Calculated properties

rev-vdW-DF2 predicts that Ba2YCu2Si2 (R-3m) has a formation energy per atom of -0.47 eV atom⁻¹.
the study of adsorption in HSE06 (starting from r2SCAN's structures) predicts that trigonal Ba$_{3}$MnTa$_{2}$O$_{9}$(0001) (P$\bar{3}$m1, #164) (slab: large) has a ΔE$_{ads}$(CO) at the HSE06 level of -0.56 eV.
HSE predicts that monoclinic BeSnAsP (Cc, #9) has a formation energy per atom of -0.27 eV atom⁻¹.
DFT-LDA gives rhombohedral La$_{2}$Pt$_{6}$Si (R$\bar{3}$m, #166) a cell volume per atom of 17.9 Å³/atom.
r²SCAN gives monoclinic HgPtS$_{2}$ (P2$_{1}$/c, #14) a calculated density of 9.03 g/cm³, a decomposition energy (negative if stable) of 15 meV atom⁻¹ and a cohesive energy per atom of 3.39 eV atom⁻¹.
r²SCAN predicts that orthorhombic Ba$_{2}$SrBi$_{6}$Ta$_{6}$O$_{27}$(010) (Immm, #71) has a γ$_{surf}$ of 1.01 J/m^2.
r²SCAN predicts that Li4Ca4Si2S5 (P-3m1) has a magnetic moment per atom of 0.00 μ_B/atom.
QSGW gives TeSe3 (P3121) a calculated VBM–CBM gap of 1.56 eV.
HSE gives CuAlSi2P4 (I-4) a calculated minimum vertical gap between the valence and conduction bands of 1.66 eV, a calculated density of 3.03 g/cm³ and a decomposition energy (negative if stable) of -11 meV atom⁻¹.
PET-MAD scaled to r2SCAN, in a cluster expansion on structures that the potential relaxed and DFT didn't gives tetragonal Sc$_{2}$AlSi$_{2}$ (P4/mbm, #127) (pair: Al Si) a degree of antisite disorder at T = 1000 K from an ML-potential cluster expansion rescaled to DFT of 0.0 % and a DFT-scaled ordering energy (ML potential cluster expansion) of 176 meV atom⁻¹.
r²SCAN gives orthorhombic V$_{3}$C (Cmcm, #63) a magnetic moment per atom of 0.00 μ_B/atom.
r²SCAN gives Mg2Zn9GeF24 (C2/m) a hole self-trapping energy of 1.74 eV and a hole polaron level depth (ε$_{pol}$ − E$_{VBM}$) of 3.35 eV.
HSE06+D3 predicts that rhombohedral CdZnO(OH)F (R$\bar{3}$m, #166) has a formation energy per atom of -1.43 eV atom⁻¹.
r²SCAN gives tetragonal Co$_{5}$Pt$_{4}$Ge(211) (P4/m, #83) a γ$_{surf}$ of 1.57 J/m^2.
r2SCAN+U gives monoclinic NiCrO$_{3}$(SeO$_{4}$) (P2$_{1}$, #4) a modulus of rigidity of 23 GPa and an E of 56 GPa.
r²SCAN gives W7Zn (Im-3m) a magnetic moment per atom of 0.00 μ_B/atom.
HSE06 with spin-orbit coupling where it matters, averaged at 300 K, over all directions predicts that tetragonal AgAlSiSe$_{4}$ (I$\bar{4}$, #82) has an average effective mass of holes with the HSE06 hybrid functional of 1.54 m₀.
GGA-PBEsol predicts that MgTi2O4 (Cmcm) has a modulus of rigidity of 101 GPa and an E of 260 GPa.
band alignment in G0W0 (on r2SCAN's bands) predicts that monoclinic BiScO$_{4}$(101) (P2/c, #13) (remark: about 1.3 eV less on a face of like energy) has an ionisation energy of the most stable surface (G₀W₀) of 8.03 eV and an EA (G0W0) of 5.28 eV.
r2SCAN+U predicts that triclinic Sn$_{8}$W$_{8}$O$_{33}$ (P1, #1) (remark: the crystal is unstable) has an energy required to liberate one O$_{2}$ molecule of 3.88 eV per molecule.
r²SCAN gives ZrTaC2 (I41/amd) a calculated density of 10.27 g/cm³, a decomposition energy (negative if stable) of 31 meV atom⁻¹, a cohesive energy per atom of 8.09 eV atom⁻¹ and a D(E$_{F}$) of 0.28 per eV per atom.
r2SCAN+rVV10 gives orthorhombic CuAlS$_{2}$ (Pna2$_{1}$, #33) a calculated density of 3.52 g/cm³, a decomposition energy (negative if stable) of 7 meV atom⁻¹ and a cohesive energy per atom of 4.47 eV atom⁻¹. As measured, CuAlS2 (I-42d) has a density of 3.45 g/cm³.
r2SCAN+rVV10 gives monoclinic PtIn$_{2}$O$_{4}$ (P2$_{1}$/c, #14) a magnetic moment per atom of 0.00 μ_B/atom.
HSE gives rhombohedral BN (R3m, #160) a calculated minimum vertical gap between the valence and conduction bands of 8.97 eV. In the lab, BN (hexagonal (h-BN), P63/mmc) shows a smallest direct gap of 6.4 eV (film, 300 K, photocurrent spectroscopy).